DFT results

GGA-PBEsol predicts that H substituting for N in Ti2ZnN [P63/mmc] (1 in 8) has a DOS within ~0.4 eV of EF of 0.632 states/eV per atom.
LDA gives monoclinic TaNbN [Cm] (remark: doubtful: it includes the strain energy of another functional's geometry) an enthalpy of formation of -1.23 eV per atom.
HSE predicts that Lu substituting for Sc in hexagonal RbKSc2S4 [P-6m2] (1 in 8) has a calculated largest energy gap near the Fermi level of 2.882 eV and a calculated E_gap (HOMO-LUMO) of 2.882 eV.
PBEsol+DMFT gives Co substituting for Ir in tetragonal Fe2Ir4GaAl [P4/mmm] (1 in 16) a max. long-lived d moment (PM state) of 2.864 μ_B and a maximum equal-time d-shell moment of 3.011 μ_B.
Experimentally, MgZnO2 (alloy, P63mc) has a band gap of 4.5 eV (film). r²SCAN gives tetragonal MgZnO2(100) surface [P4/nmm] (7.5 Å film) a calculated Eg^dir of 1.091 eV.
GGA-PBEsol predicts that the (110) surface of GaSnBi [I4mm] (12.2 Å film) has a surface energy per unit area of 0.46 J/m².
r²SCAN gives triclinic Sb4O7 [P-1] an average volume per atom of 14.7 Å^3/atom.
GGA-PBEsol gives zircon-type YCrO4(110) surface (10.0 Å film) a work function Φ of 4.80 eV.
optB88-vdW predicts that Se substituting for Cl in monoclinic NaO2Cl [C2/c] (1 in 6) has a calculated E_gap (HOMO-LUMO) of 0.719 eV.
r²SCAN+D3(BJ)-ATM+SOC predicts that a 2D sheet of rhombohedral InGaSTe [R3m] (1 layer) has an orientationally averaged effective hole mass (harmonic average) of 0.178 m0.
GGA-PBEsol gives Zr substituting for Hf in HfMn [Fd-3m] (1 in 12) (remark: doubtful) a lattice parameter along the a axis of 11.46 Å, an average distance from the dopant site to its 14 nearest neighbors of 3.003 Å and a change in average atomic volume of 0.389 %.
r²SCAN predicts that monoclinic Co2Pt6Ni4Al11Cd [Cm] (remark: not the ground state) has a lattice parameter along the a axis of 7.343 Å, a lattice parameter b of 12.71 Å and a unit-cell edge length c of 7.346 Å.
MS0 gives a neutral Pd-on-Te antisite in tetragonal TaPd6Te [P4/mmm] (32-atom cell) a DOS within ~0.4 eV of EF of 0.501 states/eV per atom.
GGA-PBEsol predicts that monoclinic Ba6Sr5Mg [C2/m] (remark: doubtful: it relaxed to a cell whose proportions differ from the given one's by over 8%) has an average volume per atom of 52.5 Å^3/atom.
GGA-PBEsol predicts that the (100) surface of BaSr2Zn4 [Immm] (6.6 Å film) has a surface energy per unit area of 0.60 J/m².
rev-vdW-DF2 predicts that monoclinic Hf4S5SeTe2 [Pm] has an average volume per atom of 24.7 Å^3/atom.
GGA-PBEsol gives tetragonal Ba5Ga(110) surface [P4/mmm] (11.7 Å film) a calculated energy band gap of 0.00 eV.
r²SCAN gives a neutral Mg self-interstitial in tetragonal MgY2Sc [P4mm] (32-atom cell) a largest atomic shift in the host crystal of 1.728 Å.
MS-B86bl predicts that a 2D sheet of orthorhombic ZrSnTe4 [Cmc2_1] (1 layer) (remark: doubtful: it includes the strain energy of another functional's geometry) has an enthalpy of formation of -0.59 eV per atom.
WC gives Sb substituting for Co in L10 CoPt (1 in 16) (remark: doubtful) a net spin magnetic moment per cell of 33.4 μ_B.
PET-OMAD-S (machine-learned potential) predicts that Sc8C2N2SeS3 [C2/m] has an enthalpy of formation of -1.70 eV per atom.
PBEsol+SOC predicts that tetragonal Sr2CoOsO6(100) surface [I4/m] (5.5 Å film) (remark: doubtful: it includes the strain energy of another functional's geometry) has a surface energy per unit area of 1.04 J/m².
r²SCAN+rVV10 predicts that tetragonal Y4Ge2N(001) surface [I4/mmm] (7.5 Å film) has a work function Φ of 2.72 eV.
GGA-PBEsol predicts that Se substituting for S in hexagonal Sc2S [P6_3mc] (1 in 8) has a substitution energy of 0.91 eV.
HSE predicts that Al substituting for Ge (next to 2 Ge and 2 Sn) in tetragonal Sn3Ge5 [P-4m2] (1 in 20) has a DOS within ~0.4 eV of EF of 0.114 states/eV per atom.
r²SCAN gives rhombohedral In5Sn(10-10) surface [R32] (6.6 Å film) a DOS within ~0.2 eV of EF of 0.454 states/eV per atom.
PET-OMAD-S (machine-learned potential) gives tetragonal TiNb4Mo5 [P4/mmm] (remark: without LO-TO splitting) a maximum zone-center phonon frequency (no LO-TO splitting) of 268 cm-1.
r²SCAN+SOC gives a neutral Te-on-S antisite (site 3 of 3) in a sheet of Hf2S3Te (36-atom cell, from the pure elements) (remark: doubtful: it includes the strain energy of another functional's geometry) a defect formation enthalpy ΔHf of 1.33 eV.
EAM (force field) gives hexagonal Mg2PdAl [P6_3/mmc] a lowest Γ-point phonon frequency excluding acoustic modes (imaginary reported as negative) of -52.97 cm-1.
SevenNet-l3i5 (machine-learned potential) gives a neutral C vacancy in Ta2AlC [R3m] (28-atom cell, from the pure elements) a defect formation enthalpy ΔHf of 1.59 eV.
N12 gives Pb substituting for Sn in orthorhombic Sc5Ga2Sn [Fmmm] (1 in 4) (remark: doubtful: it includes the strain energy of another functional's geometry) a substitution energy of 0.81 eV.
r²SCAN predicts that a neutral missing Sc atom in hexagonal ScV3B8 [P6/mmm] (48-atom cell) has an average outward movement of the atoms coordinating the defect site of 0.007 Å and a largest atomic shift in the host crystal of 0.020 Å.